Simulation summary

compound & symmetry & system & method & remark & result & experiment \\
\hline
Zr8CN7 & P-1, triclinic & - & PBE & - & length of lattice vector a 3.261 Å; b-axis length 5.648 Å; lattice constant c 10.80 Å & - \\
Cu6SnSi & Pmm2, orthorhombic & - & PET-MAD-S 1.6 (machine-learned potential) & - & volume per atom 12.9 Å³ per atom & - \\
TiCoNi2Al2 & Amm2, orthorhombic & - & PBEsol & - & formation energy -0.57 eV/atom & - \\
La2YScO6 & Cm, monoclinic & - & MACE-MPA-0+D3(BJ) (machine-learned potential) & - & formation energy -3.64 eV/atom & - \\
TaSiC2 & P6_3mc, hexagonal & neutral tantalum-on-silicon antisite, 32-atom cell & PBEsol & - & avg. 1NN radial relaxation around the defect (+ outward, − inward) 0.123 Å; maximum atomic displacement in the host lattice 0.144 Å & - \\
MgCd2Zn3O6 & Cm, monoclinic & neutral cadmium vacancy (site 1 of 2), 36-atom cell, from the pure elements & MACE-MPA-0 (machine-learned potential) & - & E_f 3.64 eV & - \\
Cd2HgS3 & Cm & Cl substituting for S (next to 2 Cd and 2 Hg), 1 in 15 & PBEsol+D3 & doubtful: it includes the strain energy of another functional's geometry & substitution energy E_sub 0.74 eV & - \\
Pd5AlI2 & I4/mmm, tetragonal & two-dimensional structure, 2 layers & r²SCAN & - & vacuum work function 4.62 eV & - \\
Pt2Si3 & P6_3/mmc, hexagonal & - & PBE & - & length of lattice vector a 3.939 Å; lattice constant c 12.09 Å & Pt2Si3 (P63/mmc): a = 3.841, c = 11.924 Å (film, X-ray diffraction) \\
orthorhombic Ag3Sn & - & zinc at the silver position (site 1 of 2), 16.7% Zn & PBEsol & - & length of lattice vector a 4.760 Å; b-axis length 5.888 Å; lattice constant c 5.144 Å; average bond length at the dopant site (12 nearest neighbors) 2.939 Å; ΔV/V (per-atom volumes) -0.773 % & - \\
Ga2AlSbAs2 & I-4m2, tetragonal & (100) facet, 4.1 Å film & PBEsol & - & ionization potential (IP) 4.94 eV & - \\
WMoN2 & P6_3/mmc, hexagonal & sulfur at the nitrogen position, 1 in 16 & r²SCAN & - & length of lattice vector a 2.867 Å; lattice constant c 11.59 Å; average bond length at the dopant site (6 nearest neighbors) 2.317 Å; ΔV/V (per-atom volumes) 2.827 % & - \\
Ta3TiC4 & P4/mmm & V substituting for Ti, 1 in 4 & PBEsol & - & electronic DOS in a window of about ±0.4 eV centered on the Fermi energy 0.330 states/eV per atom & - \\
4H-lead iodide & P6_3mc, hexagonal & two-dimensional structure, 1 layer & r2SCAN+rVV10 & - & ionization potential (IP) 6.62 eV & - \\
TiAl (titanium aluminide) & P-6m2, hexagonal & - & PBEsol & - & electronic DOS in a window of about ±0.4 eV centered on the Fermi energy 1.072 states/eV per atom & - \\
Cu3Au-type PtNi3 & - & (111) facet, 4.2 Å film & PBEsol & - & vacuum work function 5.29 eV & - \\
Zn2SSe & R3m & (11-20) surface, 5.8 Å film & PBEsol & - & surface energy γ 0.48 J/m2 & - \\
Pt5Ni3Ge2Si6 & Pm, monoclinic & neutral silicon vacancy (site 6 of 6), 32-atom cell & PBE & - & avg. 1NN radial relaxation around the defect (+ outward, − inward) 0.022 Å; maximum atomic displacement in the host lattice 0.150 Å & - \\
AlBN2 & P-4m2, tetragonal & lead at the aluminum position, 1 in 8 & HSE06@PBE & - & calculated widest DOS gap near the Fermi level E_F 2.581 eV; calculated energy gap between occupied and unoccupied states 1.069 eV; net magnetic moment of the simulation cell (spin only) 0.995 μB; largest atomic spin magnetic moment 0.125 μB & - \\
HfTiGe2O8 & I-4m2 & Sb substituting for Ge (site 1 of 2), 1 in 4 & LDA+U & doubtful & net magnetic moment of the simulation cell (spin only) 0.111 μB; largest atomic spin magnetic moment 0.023 μB & - \\
W2B (ditungsten boride) & I4/mcm, tetragonal & tantalum at the tungsten position, 1 in 16 & PBEsol & - & substitution energy E_sub -0.52 eV & - \\
quartz-type germanium dioxide & - & (0001) facet, 13.4 Å film & PBE+D3(BJ) & doubtful: it includes the strain energy of another functional's geometry & surface energy γ 0.64 J/m2 & - \\
CaY2Se4 & P2/m, monoclinic & - & PBEsol & - & K_0 45 GPa & - \\
hexagonal Na3Sb & P63/mmc & (0001) surface, 14.2 Å film & HSE06 & - & ionization potential (IP) 3.17 eV & Na3Sb (P63/mmc): ionisation energy 3.1 eV (film, photoelectric threshold energy, photoemission threshold) \\
AuAg9InBi & Amm2, orthorhombic & - & PBEsol & - & volume per atom 18.0 Å³ per atom & - \\
Hf2TaC3 & Immm, orthorhombic & - & PET-OMAD-S (machine-learned potential) & - & Hill-averaged shear modulus G_H 172.5 GPa; Young's modulus (Voigt–Reuss–Hill average) 422.9 GPa; Poisson's ratio (Hill) 0.226; longitudinal wave speed c_L in a polycrystal 5.997 km/s; aggregate shear-wave velocity V_S 3.568 km/s; Debye temperature (elastic) 517.7 K & - \\
Ta4WC5 & I4/m, tetragonal & - & PBE & - & lowest zone-centre optic mode frequency (negative when imaginary) 79.28 cm-1 & - \\
NbSi3C4 & P3m1, trigonal & - & LAK & - & electronic DOS in a window of about ±0.4 eV centered on the Fermi energy 0.272 states/eV per atom & - \\
Ge2BiSbTe5 & Cm, monoclinic & - & PBEsol & - & crystal density 6.746 g cm⁻³; avg. NN distance r_NN 2.861 Å; length of lattice vector a 13.42 Å; b-axis length 6.047 Å; lattice constant c 9.500 Å; β (conventional cell) 134.7 ° & - \\
MoN & P63/mmc & - & LAK & - & electronic DOS in a window of about ±0.4 eV centered on the Fermi energy 0.374 states/eV per atom & - \\
alpha-V2O5 & Pmmn & (010) surface, 17.5 Å film & LDA & - & surface energy γ 0.90 J/m2 & - \\
Hf3Si3N8 & R3, rhombohedral & neutral silicon vacancy, 28-atom cell, from the pure elements & WC & doubtful: it includes the strain energy of another functional's geometry & E_f 7.70 eV & - \\